DFT results

formula; symmetry; system; theory; remark; result; experiment
Mo2WS3Te3; -; sheet; r²SCAN; doubtful: it includes the strain energy of another functional's geometry; formation energy -0.5 eV/atom; -
Na3AlGeSe; Cc, monoclinic; neutral aluminum vacancy (V_Al), 24 atoms/cell; LDA; doubtful; "net spin moment of the cell 0.003 μB; largest spin moment on one atom 0.001 μB"; -
Hg3Mg3Se4S2; Cm, monoclinic; -; PBEsol; -; electron effective mass 0.06 m_e; -
ThCr2Si2-type BaPd2As2; -; (100) facet, film thickness 9.0 Å; PBE; -; surface energy 0.6 J/m2; -
lanthanum copper oxytelluride; P4/nmm, tetragonal; -; PBE; -; "lattice constant a 4.189 Å; lattice constant c 9.428 Å"; a = 4.181, c = 9.344 Å
MnPtGa; P63/mmc; -; PW91; -; "density of states within about 0.4 eV of the Fermi level 0.541 states/eV per atom; spin polarisation near the Fermi level -26.26 %; largest spin moment on one atom 3.202 μB"; -
Ca3MgF8; Pm-3m, cubic; -; PET-MAD-S 1.6 (machine-learned potential); -; volume 13 Å³/atom; -
cobalt disilicide; R-3m, rhombohedral; neutral silicon-on-cobalt antisite (Si_Co), Si-rich chemical potentials, 24 atoms per supercell, biaxial ε∥ = -2.25% in (111); PET-OMat-S (machine-learned potential); -; formation energy 1.3 eV; -
ordered Sr0.5Ca0.5H2; Pmn21, orthorhombic; (100) facet, film thickness 5.6 Å; optB88-vdW; -; ionization potential 4.5 eV; -
Sc2Ni2Sn; P4/mbm, tetragonal; (100) facet, film thickness 10.5 Å; LDA; -; density of states within about 0.2 eV of the Fermi level 0.574 states/eV per atom; -
PtPdGe2; Pmn21, orthorhombic; -; PET-MAD-S 1.6 (machine-learned potential); -; formation energy -0.5 eV/atom; -
HfTa2C3; P-3m1, trigonal; (10-10) facet, film thickness 8.3 Å; PBE; -; work function 4.5 eV; -